Within BLYP, CaZrAs2 (space group R-3m) is found to have a V/N of 24.3 Å³/atom.
stannite Cu2HgGeS4 (space group I-42m) (+2.25% uniaxial strain along [110], other dimensions held) was studied in DFT (r2SCAN), where its calculated direct gap E_g,dir equals 0.217 eV. In experiments on unstrained Cu2HgGeS4 (high-temperature orthorhombic, Pmn21), the band gap is 1.6 eV.
L21-TiNi2Al was studied in DFT (r2SCAN), where its V/N equals 12.5 Å³/atom.
Within DFT-LDA, ordered PbGe0.5Sn0.5 (space group P3m1) is found to have a density of states within about 0.2 eV of the Fermi energy of 0.406 states/eV per atom.
Within PET-MAD-S 1.6 (machine-learned potential), Zr3W3Sb2 (space group R32) is found to have a modulus of rigidity (Hill average) of 70.31 GPa, a polycrystalline Young's modulus (Hill) of 182.6 GPa, an elastic constant C11 of 245.0 GPa, an elastic constant C12 of 107.8 GPa, an elastic constant C13 of 106.3 GPa and an elastic constant C33 of 227.0 GPa.
Within DFT (r2SCAN), CsLuC2O6 (space group C2/c) (uniaxial strain ε = -2% along [100]) is found to have a V/N of 15.1 Å³/atom.
Within HSEsol, VOF3 (space group P21/c) (+1.5% isotropic strain within the (010) plane) is found to have a calculated direct gap E_g,dir of 5.209 eV.
tetragonal BaTiO3 (space group P4mm) (-2.4% uniaxial strain along [110]) was studied in DFT (PBEsol), where its calculated direct gap E_g,dir equals 2.211 eV. Experiment gives unstrained BaTiO3 (P4mm) a smallest direct gap of 3.05 eV (298 K, optical absorption).
CoPt2Si6 (space group Immm) (pressurized to 2.5 GPa) was studied in SevenNet-0 (machine-learned potential), where its V/N equals 14.8 Å³/atom.
Within DFT (PBE), InBN2 (space group R3m) (pressurized to 4 GPa) is found to have a lowest zone-center optical phonon frequency (negative if imaginary) of 146.6 cm-1.
tetrataenite (NiFe) (+3% isotropic strain within the (110) plane) was studied in DFT-LDA, where its density of states within about 0.2 eV of the Fermi energy equals 0.823 states/eV per atom, its ⟨v_F⟩ equals 3.641 10⁵ m/s, its degree of spin polarisation around E_F equals -11.32 %, its largest local magnetic moment (spin contribution) equals 2.316 μ_B, its E_strain equals 13.60 meV/atom and its direction-averaged in-plane stress σ_ip (positive for tension) equals 6.310 GPa. In experiments on unstrained Fe0.5Ni0.5 (alloy, Fm-3m), the ordered moment is 2.6 μB (for Fe, neutron diffraction and magnetometry).
Pb3Zn2S3Se2 (space group R3m) was studied in DFT (PBE), where its calculated direct gap E_g,dir equals 0.400 eV.
α-quartz SiO2 (space group P3121) (-1.5% isotropic strain within the (0001) plane) was studied in PET-OMat-S (machine-learned potential), where its V/N equals 13.0 Å³/atom. In experiments on unstrained SiO2 (P3221), the volume is 12.57 Å³/atom (diffraction).
Ba2OsGaO6 (space group Fm-3m) was studied in hybrid DFT (HSE06) (remark: not the ground state), where its net magnetic moment μ equals 0.30 μ_B/atom.
Within DFT (PBEsol), Sc3GaO6 (space group R3) (pressurized to 5 GPa) is found to have a CBM effective mass of 0.78 m0.
Within hybrid DFT (HSE06), cubic perovskite PbTiO3 is found to have a calculated band-gap energy of 2.74 eV.
MgCo6Si6 (space group P6/mmm) was studied in PET-OMat-S (machine-learned potential), where its elastic constant C44 equals 90.30 GPa.
Within DFT (r2SCAN), ordered Sn0.5Si1.5GeC (space group Pmm2) (+2% isotropic strain within the (001) plane) is found to have a longest Ge–neighbour distance in the first coordination sphere of 2.434 Å and a (001) out-of-plane strain of -1.513 %.
Within DFT (PBEsol), CuAu-ordered Ga2PAs (space group P-4m2) is found to have a calculated band-gap energy of 1.04 eV. In experiments on Ga2PAs (alloy, F-43m), the band gap is 2.0 eV (300 K).
Within DFT (PBEsol), a 2D form of In2GaSe3 (uniaxial strain of -0.5% parallel to the shortest primitive vector) is found to have a CBM effective mass of 0.17 m0.
Within DFT (PBE), rhombohedral LaAlO3 (+0.8% isotropic strain within the (0001) plane) is found to have an E_strain of 1.643 meV/atom and a direction-averaged in-plane stress σ_ip (positive for tension) of 3.221 GPa.
Within PET-OMat-S (machine-learned potential), Li16Nb2N8O (space group R-3) (+0.75% isotropic strain within the (11-20) plane) is found to have a V/N of 9.8 Å³/atom.
Within DFT (r2SCAN), RbCdI3 (space group P63mc) is found to have a V/N of 42.8 Å³/atom.
Within DFT (PBEsol), ordered BaZr0.5Ti0.5O3 (space group P4/mmm) is found to have a CBM effective mass of 0.59 m0.